Simulation summary

| Crystal | Space group | Case | Functional | Volume [Å³ per atom] | lab value |
|---|---|---|---|---|---|
| GaAlN2 | P3m1, No. 156 | +0.75% uniaxial strain along [0001] | PBE | 11.3 | - |
| Si3C2Ge | Cm, No. 8 | +0.75% biaxial strain in the (001) plane | r2SCAN | 13.4 | - |
| ZrS2 | P42/nmc, No. 137 | - | LDA | 19.6 | - |
| zinc-blende SiGe | - | - | PBEsol | 21.8 | - |
| Ga4TeSeS2 | P3m1, No. 156 | - | PBE+D3(BJ) | 24.3 | - |
| Ti | Im-3m | - | rSCAN | 17.1 | volume = 17.68 Å³/atom (298 K, diffraction) |
| CsCl-type TiRh | - | - | PBE | 15.1 | TiRh (P4/mmm): volume = 14.95 Å³/atom (diffraction) |
| scheelite LaNbO4 | - | - | PET-MAD-S 1.6 (machine-learned potential) | 14.1 | LaNbO4 (C2/c): volume = 13.85 Å³/atom (diffraction) |
| NiAs-type PtBi | - | - | MACE-MPA-0 (machine-learned potential) | 23.6 | volume = 22.13 Å³/atom (diffraction) |
| SnSi3 | P3m1 | - | GFN1-xTB (tight binding) | 24.4 | - |
| Sc2AlN3 | P-3m1, No. 164 | - | PBEsol | 10.2 | - |
| CeNiSn | Pnma, No. 62 | started as Pna21 | PBEsol | 20.3 | volume = 21.77 Å³/atom (diffraction) |